## BaO2 (space group Pnma)
SCAN results
volume: 17 Å³ per atom
lab value: BaO2 (I4/mmm): volume = 16.33 Å³/atom (diffraction)

## Sn3C2Ge (space group P63mc)
PET-OMat-S (machine-learned potential) results
volume: 20 Å³ per atom

## orthorhombic NbTa3Si4 (space group Pmm2, no. 25)
PET-OMat-S (machine-learned potential) results
volume: 16 Å³ per atom

## monoclinic K2Bi2Co2O7 (space group C2/m, no. 12)
PBE+U results
volume: 20 Å³ per atom

## orthorhombic TaW2 (space group Fmmm, no. 69)
DFT-PBEsol results
volume: 16 Å³ per atom

## hexagonal LaCl3
DFT-PBE results
volume: 27 Å³ per atom

## trigonal LaLuO3 (space group P3m1, no. 156)
DFT-PBE results
volume: 15 Å³ per atom

## tetragonal TaNbO5 (space group I4mm, no. 107)
optB88-vdW results
volume: 19 Å³ per atom

## alpha-MnTe (space group P63/mmc)
SevenNet-0 (machine-learned potential) results
remark: doubtful: it relaxed to a cell whose proportions differ from the given one's by over 8%
volume: 23 Å³ per atom
lab value: volume = 25.70 Å³/atom (300 K, diffraction)

## cubic Li2AgAl (space group F-43m, no. 216)
LAK results
volume: 16 Å³ per atom
lab value: volume = 16.00 Å³/atom (diffraction)

## In2SeS (space group P63mc)
PBE+D3 results
volume: 28 Å³ per atom

## Sn3PtS8 (space group R-3m)
DFT-PBEsol results
volume: 23 Å³ per atom